{"compound": "hexagonal Ti2RuPtGa2", "space_group": "P-6m2", "method": "SevenNet-l3i5 (machine-learned potential)", "enthalpy of formation [eV/atom]": -0.66}
{"compound": "hexagonal AlCu", "space_group": "P6/mmm", "system": "uniaxially strained by -2.4% along [1-100]", "method": "r2SCAN+D4", "average volume per atom [Å3/atom]": 14.6, "experimental value": "unstrained AlCu (C2/m): volume 14.03 Å³/atom (diffraction)"}
{"compound": "rhombohedral ordered Ca2NCl0.5I0.5", "space_group": "R-3m", "system": "(11-20) plane strained biaxially by +1.2%", "method": "SevenNet-l3i5 (machine-learned potential)", "E_strained − E_unstrained [meV per atom]": 1.987, "avg. in-plane stress (+ = tension) [GPa]": 1.225}
{"compound": "monoclinic ordered In0.5Al0.5S0.5Te0.5", "space_group": "Pm", "method": "WC", "theoretical lowest direct bandgap [eV]": 1.311}